DFT results

Formula & Space group & Method & Result & observed \\
\hline
trigonal NaTlSiF6 & P312 & HSE06 & calculated Eg (direct) 6.87 eV; calculated electronic band gap Eg with SOC included 6.42 eV; calculated min. direct gap (incl. SOC) 6.55 eV & - \\
orthorhombic RaAg2SiS4 & I222 & HSE06 & calculated Eg (direct) 2.43 eV; calculated electronic band gap Eg with SOC included 2.02 eV; calculated min. direct gap (incl. SOC) 2.43 eV & - \\
monoclinic Rb2TeS4 & C2/m & HSE06 & calculated Eg (direct) 2.47 eV; calculated electronic band gap Eg with SOC included 2.31 eV; calculated min. direct gap (incl. SOC) 2.44 eV & - \\
KTl(HF2)2 & I422 & HSE06 & calculated Eg (direct) 6.48 eV; calculated electronic band gap Eg with SOC included 5.47 eV; calculated min. direct gap (incl. SOC) 5.80 eV & - \\
orthorhombic LiPaO3 & Pnma & r2SCAN & calculated Eg (direct) 3.18 eV; calculated electronic band gap Eg with SOC included 2.90 eV & - \\
C8H12S2 & Cmce & HSE06 & calculated Eg (direct) 4.28 eV; calculated electronic band gap Eg with SOC included 4.28 eV & - \\
hexagonal Ba5Re3O15Cl & P6_3cm & HSE06 & calculated Eg (direct) 4.14 eV; calculated electronic band gap Eg with SOC included 4.09 eV; calculated min. direct gap (incl. SOC) 4.11 eV & - \\
KCuSe & Cmcm & HSE06 & calculated Eg (direct) 2.62 eV; calculated electronic band gap Eg with SOC included 2.51 eV & - \\
cubic Ba2YbSeO6 & Fm-3m & r2SCAN & calculated Eg (direct) 0.12 eV; calculated electronic band gap Eg with SOC included 0.08 eV & - \\
monoclinic Tl2Ce2MnS6 & C2/m & HSE06 & calculated Eg (direct) 1.54 eV; calculated electronic band gap Eg with SOC included 1.43 eV & - \\
monoclinic Bi2ZnTiO6 & Cm & HSE06 & calculated Eg (direct) 3.71 eV; calculated electronic band gap Eg with SOC included 2.42 eV; calculated min. direct gap (incl. SOC) 3.52 eV & - \\
monoclinic C9H6Cd2Cl3N7 & P2_1 & HSE06 & calculated Eg (direct) 4.30 eV; calculated electronic band gap Eg with SOC included 4.26 eV & - \\
trigonal EuBr2 & P-3m1 & HSE06 & calculated Eg (direct) 3.29 eV & - \\
tetragonal TlAcF4 & I4_1/amd & HSE06 & calculated Eg (direct) 5.87 eV; calculated electronic band gap Eg with SOC included 5.58 eV; calculated min. direct gap (incl. SOC) 5.70 eV & - \\
orthorhombic Ba3GeI2 & Fddd & HSE06 & calculated Eg (direct) 0.57 eV; calculated electronic band gap Eg with SOC included 0.57 eV; calculated min. direct gap (incl. SOC) 0.57 eV & - \\
MgZnNiMnTi4O12 & P1 & HSE06 & calculated Eg (direct) 3.41 eV & - \\
K2RuF5 & C2/m & HSE06 & calculated Eg (direct) 2.73 eV & - \\
triclinic C12H16Br2CuN4O2 & P-1 & HSE06 & calculated Eg (direct) 2.70 eV & - \\
triclinic BaGeO3 & P-1 & HSE06 & calculated Eg (direct) 5.24 eV; calculated electronic band gap Eg with SOC included 5.17 eV & - \\
NiGa2O4 & P4122 & HSE06 & calculated Eg (direct) 3.70 eV & NiGa2O4 (alloy, Fd-3m): band gap 3.8 eV (film, spectroscopic ellipsometry) \\
NaTl(SO4)2 & C2/m & r2SCAN & calculated Eg (direct) 2.61 eV; calculated electronic band gap Eg with SOC included 2.59 eV & - \\
monoclinic C6H15Cl3N3Sc & P2_1/m & r2SCAN+rVV10 & calculated Eg (direct) 4.83 eV & - \\
skutterudite Rh2Ge3Se3 & - & HSE06 & calculated Eg (direct) 0.99 eV; calculated electronic band gap Eg with SOC included 0.96 eV & - \\
orthorhombic K8Sb2Te & Immm & r2SCAN+rVV10 & calculated Eg (direct) 1.04 eV; calculated electronic band gap Eg with SOC included 0.92 eV & - \\